DFT results

HSEsol run on Ga2Pt4Ca3 (C2/m) finished: computed band gap Eg = 0.00 eV
r2SCAN run on Ru4NbTa3 (P4/mmm), Ni(Ru) defect (site 1 of 4), dopant: Ni, 6.25% finished: lattice constant a = 3.045 Å, c-axis length = 27.16 Å, ⟨d⟩ from the doped site to its 13 NNs = 2.843 Å, relative change in mean atomic volume = -0.548 %
PBEsol run on AlZnLa (Imm2), (100) face, d_slab = 6.9 Å finished: DOS within ~0.2 eV of EF = 0.848 states/eV per atom
r2SCAN+D3(BJ)-ATM run on GaBaLiP2 (C2/m), (100) face, d_slab = 16.2 Å finished: IP = 3.32 eV
r2SCAN run on V2MgO4 (I41/amd), Mn(Mg) defect, 1/4 substitution (remark: not the ground state) finished: lattice constant a = 5.972 Å, c-axis length = 8.365 Å, ⟨d⟩ from the doped site to its 4 NNs = 2.019 Å, relative change in mean atomic volume = 0.993 %
SOGGA11-X run on stishovite (SiO2), Cr(Si) defect, 1/16 substitution finished: computed widest band gap in the vicinity of the Fermi level = 4.392 eV, computed highest occupied to lowest unoccupied eigenvalue gap = 4.392 eV, total spin moment ms of the cell = 2 μB, largest local spin magnetic moment μ_spin = 1.984 μB; vs expt.: undoped SiO2 (P42/mnm): optical gap 8.75 eV (single crystal, 290 K, optical absorption threshold)
LC-ωPBE run on Pb2Sr2S2TeSe (Pm) finished: computed band gap Eg = 6.43 eV
r2SCAN run on Al4Pd3Y2Mg (P-4m2), V(Y) (q = 0) defect, 40-atom supercell finished: mean radial shift ⟨Δr⟩ of the defect's first neighbours (negative if inward) = -0.037 Å, largest displacement of a host atom = 0.211 Å
HSE06 run on AlRuMo (I4mm), (110) face, d_slab = 4.2 Å (remark: doubtful) finished: electron work function = 4.75 eV
optPBE-vdW run on NbCu2Zn3 (P4/mmm), Cd substituting for Zn (14-fold site), 1 in 12 finished: DOS within ~0.4 eV of EF = 0.361 states/eV per atom
vdW-DF run on GaIn5N6 (P2), Zn(In) defect (site 2 of 3), 1/10 substitution finished: computed highest occupied to lowest unoccupied eigenvalue gap = 0.000 eV
v2-sregTM run on Ga2Pt9Ta (P4/mmm), V(Pt) (q = 0) defect (site 1 of 4), 24-atom supercell finished: DOS within ~0.4 eV of EF = 0.431 states/eV per atom